In experiments on In2Ge2O7 (C2/m), the band gap is 4.43 eV. With HSE06@PBE, we obtain for thortveitite-type indium digermanate a calculated band gap of 3.8 eV.
Calculations on Zr2CN (P4/mmm) with GGA-PBE yield a bulk modulus of 238 GPa.
With GGA-PBEsol, we obtain for the (001) surface of CaZnF4 (I41/a) (11.0 Å film) a surface energy of 0.5 J/m².
Calculations on a (112̄0) slab of Ni₂Ge (dinickel germanide) (P6₃/mmc, no. 194) (slab thickness = 7.9 Å) with PW91 (remark: doubtful: it includes the strain energy of another functional's geometry) yield a surface energy of 1.2 J/m².
In the lab, GeSe (orthorhombic (GeS-type, Pnma)) shows an ionisation energy of 5.47 eV (photoemission). Calculations on a two-dimensional crystal of α-germanium(II) selenide (thickness of 2 layers) with GGA-PBEsol yield an ionization energy of 4.6 eV.
Calculations on NbMo2S3Se3 (P3m1) with PBE+D3(BJ) yield a lattice constant a of 3.267 Å and a lattice constant c of 18.17 Å.
Calculations on CdZnCl₄ (C2/m, no. 12) with PBE+D3(BJ) (remark: without LO-TO splitting) yield a highest zone-center phonon of 240 cm⁻¹.
Calculations on Hf₂CN (P4/mmm, no. 123) with SevenNet-0 (machine-learned potential) yield a volume of 12 Å³ per atom.
Calculations on GeSiO₄ (Pmmm, no. 47) with SevenNet-0 (machine-learned potential) yield a shear modulus (Hill average) of 151.2 GPa and a Young's modulus (Hill average) of 378.1 GPa.
With GGA-PBE, we obtain for a (112̄0) slab of NaYF₄ (sodium yttrium tetrafluoride) (R3̄m, no. 166) (slab thickness = 5.7 Å) a calculated smallest direct gap of 6.037 eV.
Calculations on Cd₃S₂Se (Imm2, no. 44) with HSE06@PBE yield a calculated band gap of 1.7 eV.
Calculations on the neutral magnesium vacancy (site 2 of 2) in Mg₃Zn₂S₅ (I4/mmm, no. 139) (50-atom cell, chemical potentials of the pure elements) with GGA-PBEsol yield a formation energy of 4.8 eV.
Calculations on Co substituting for Mn in NiAs-type MnSe (P63/mmc) (1 in 18) with GGA-PBE yield a lattice constant a of 3.768 Å, a lattice constant c of 6.151 Å, a mean distance from the doped site to its 6 nearest neighbours of 2.627 Å and a change in volume per atom of -1.412 %.
Calculations on Hf₂CrN₃ (P3̄m1, no. 164) with PW91 yield a density of states within about 0.4 eV of the Fermi level of 0.321 states/eV per atom, a spin polarisation near the Fermi level of -12.94 % and a largest spin moment on one atom of 1.930 μB.
Calculations on the (100) Zr₄PtZn surface (C2/m, no. 12) (slab thickness = 5.4 Å) with DFT-LDA (remark: doubtful: the cell's symmetry or starting geometry may have kept it from a lower structure) yield a work function of 3.9 eV.
Calculations on the (112̄0) wurtzite SiGe surface (P6₃mc, no. 186) (slab thickness 9.9 Å, H-passivated) with PBE0@PBE yield a calculated smallest direct gap of 3.016 eV.